* TaNbRu3 (No. 63): PBEsol average DOS within approximately ±0.2 eV of the Fermi level 0.693 states/eV per atom
* YVB4 (No. 191): optB88-vdW average DOS within approximately ±0.2 eV of the Fermi level 0.213 states/eV per atom
* ZrTa2N (No. 129): PBEsol enthalpy of formation -0.9 eV/atom
* Rh2CuGe (No. 225): PBEsol min. optical phonon freq. at Γ (imag. as negative) 175.6 cm⁻¹
* InGa2Al3P6 (No. 156): HISS+SOC average electron effective mass 0.31 m0
* InGa3N4 (No. 160): HSE06 calculated VBM–CBM gap 1.7 eV; vs lab value: In0.25Ga0.75N (alloy, wurtzite, P63mc): band gap 2.71 eV (film, spectroscopic ellipsometry)
* Ga2B4As3Sb3 (No. 156), +1% biaxial strain parallel to (0001): PET-OMat-S (machine-learned potential) (remark: without LO-TO splitting) highest-frequency Γ mode without LO–TO splitting 633 cm⁻¹
* PtCo2Al (No. 119): PBEsol (remark: without LO-TO splitting) highest-frequency Γ mode without LO–TO splitting 335 cm⁻¹
* AgAl4 (No. 12): HSE06 average DOS within approximately ±0.2 eV of the Fermi level 0.286 states/eV per atom
* Zn2Hg2Se2STe (No. 6): LDA calculated VBM–CBM gap 0.0 eV
* Rb3TeF (No. 221), +2% biaxial strain parallel to (001): mBJ calculated VBM–CBM gap 3.8 eV
* Zn6Te5S (No. 8), +2% biaxial strain parallel to (001): TASK calculated lowest direct bandgap 1.562 eV
* Sr3SSe2 (No. 164), pressurized to 2 GPa: r²SCAN calculated VBM–CBM gap 2.6 eV
* TiRu2RhAl2 (No. 10): r²SCAN+D3(BJ)-ATM average DOS within approximately ±0.4 eV of the Fermi level 0.399 states/eV per atom
* CaMg4Ge3 (P4/mmm): SCAN average DOS within approximately ±0.2 eV of the Fermi level 0.169 states/eV per atom
* InGeTe2 (No. 166), [1-100] axis strained uniaxially by +1%: r²SCAN cell volume per atom 28 A^3/atom
* Sr2Au3Ge (No. 166), (0001) biaxial strain, ε∥ = +1.5%, ε⊥ = 0: HISS (remark: without LO-TO splitting) highest-frequency Γ mode without LO–TO splitting 134 cm⁻¹
* PtPdAl2 (No. 225): AM05 enthalpy of formation -0.9 eV/atom
* La4AlGa3 (No. 8): CHGNet 0.3.0 (machine-learned potential) (remark: doubtful: it relaxed to a cell whose proportions differ from the given one's by over 8%) cell volume per atom 28 A^3/atom
* Sn3Mg3Se5Te (No. 156): MACE-MPA-0 (machine-learned potential) cell volume per atom 33 A^3/atom
* calcium orthostannate (No. 11), pressurized to 4 GPa: PBEsol calculated VBM–CBM gap 2.5 eV; vs lab value: Ca2SnO4 (Pbam) at ambient pressure: band gap 5.05 eV
* Ta4Mo (R-3m): r²SCAN+rVV10 cell volume per atom 17 A^3/atom
* SrAlSiP3 (P21): PET-OMAD-S (machine-learned potential) Debye characteristic temperature from elastic data 318.1 K
* Ruddlesden-Popper K3Zn2F7: PET-MAD-S 1.6 (machine-learned potential) enthalpy of formation -2.9 eV/atom